BaLi2HfSe3S (Cm); AM05 (remark: doubtful: it includes the strain energy of another functional's geometry); formation energy -1.45 eV per atom
MgZn2S3 (Imm2), on the lattice of MgZn2Se3; HSE06; calculated band gap 3.01 eV
YGaO2Se (P4mm); AM05 (remark: doubtful); mean electronic relative permittivity 5.646; long-wavelength refractive index (mean over directions) 2.376
RbAgO2 (Cmcm); r2SCAN; static dielectric constant 6.4
InGaZnO4 (R3m), at 8 GPa; PBEsol+U; calculated smallest direct gap 1.788 eV [experiment: InGaZnO4 (R-3m) at ambient pressure: band gap 3.27 eV (powder, optical gap)]
GaAl2P2Sb (I-4m2), -1.2% uniaxial strain along [001]; r2SCAN; lattice constant a 4.042 Å; lattice constant c 16.93 Å; density 3.690 g/cm³; mean distance to the nearest neighbour 2.433 Å; shortest distance from Sb to its first shell of neighbours 2.600 Å; longest distance from Sb to its first shell of neighbours 2.600 Å
BaSr2CaTe4 (P2/m), +0.5% biaxial strain in the (100) plane; WC; calculated band gap 1.51 eV
CsKAsH (P3m1); PBEsol; formation energy -0.32 eV per atom